Calculated properties

| crystal | space group | method | remark | net magnetic moment μ [Bohr magnetons per atom] | experiment |
|---|---|---|---|---|---|
| trigonal KVTe2 | P-3m1, #164 | r2SCAN+rVV10 | the magnetic order is undecided | 0.51 | - |
| CdZn3Te4 | I-42m | HSE06 hybrid DFT | - | 0.00 | - |
| Pr2Ti2O3Se2 | I4/mmm | r2SCAN meta-GGA | 4f moments left out | 0.00 | - |
| tetragonal ZrNbSi | I4/mmm, #139 | GGA-PBE | - | 0.00 | - |
| GaAlO3 | P63/mmc | HSE06 hybrid DFT | - | 0.00 | - |
| tetragonal HfCo4Ge2 | P4_2/mnm, #136 | GGA-PBE | - | 0.00 | - |
| monoclinic KAgBi2O4 | C2, #5 | r2SCAN meta-GGA | - | 0.00 | - |
| rhombohedral K2NiVCl6 | R-3, #148 | r2SCAN+U | - | 0.50 | - |
| tetragonal LaEuScO4 | I4mm, #107 | r2SCAN meta-GGA | the magnetic order is undecided | 1.00 | - |
| NiTiO3 | R3c | r2SCAN+rVV10 | - | 0.00 | NiTiO3 (R-3): saturation moment per atom = 0.446 μB (in a saturating field, 1.5 K, pulsed-field magnetisation) |
| triclinic BaNbO2(OH)3 | P1, #1 | r2SCAN+rVV10 | - | 0.00 | - |
| trigonal GdThO2N | P-3m1, #164 | r2SCAN+rVV10 | - | 0.00 | - |
| monoclinic Nb2SiTe4 | P2_1/c, #14 | r2SCAN+rVV10 | - | 0.00 | - |
| TaRuSb | F-43m | GGA-PBE | - | 0.00 | - |
| tetragonal Mn4TlAs3 | P4/mmm, #123 | r2SCAN meta-GGA | - | 0.00 | - |
| Fe(IO3)3 | R-3 | r2SCAN+rVV10 | - | 0.00 | - |
| cubic NaCa2Tl | Fm-3m, #225 | r2SCAN meta-GGA | - | 0.00 | - |
| Rb3NiPd2F9 | P4/mmm | r2SCAN+U | - | 0.00 | - |
| tetragonal GdBiO2Br2 | P4mm, #99 | r2SCAN+rVV10 | - | 0.00 | - |
| tetragonal Cs2CaCl4 | I4/mmm, #139 | r2SCAN+rVV10 | - | 0.00 | - |
| monoclinic ordered Na0.4Li0.6BO2 | P2_1/c, #14 | HSE06 hybrid DFT | - | 0.00 | - |
| orthorhombic Hf2TaFe3Sb3 | Imm2, #44 | GGA-PBE | - | 0.22 | - |
| rhombohedral LaLuY2O6 | R3, #146 | HSE06 hybrid DFT | - | 0.00 | - |
| Ti2N2ICl | P2/c | r2SCAN+rVV10 | - | 0.00 | - |
| LiSr2Mg2As3 | P63/mmc | r2SCAN+rVV10 | - | 0.00 | - |
| CaRh2O4 | Pnma | HSE06 hybrid DFT | - | 0.00 | - |
| stolzite (lead(II) tungstate) | - | r2SCANh | - | 0.00 | - |
| Zr5Co4Sb5 | I-4m2 | r2SCAN meta-GGA | - | 0.00 | - |
| tetragonal Tl6SCl4 | P4/mnc, #128 | r2SCAN+rVV10 | - | 0.00 | - |
| KYSn | Pnma | r2SCAN meta-GGA | - | 0.00 | - |
| monoclinic NaPbP2Se6 | Pc, #7 | r2SCAN meta-GGA | - | 0.00 | - |
| TiVRh6 | Fm-3m | r2SCAN meta-GGA | - | 0.00 | - |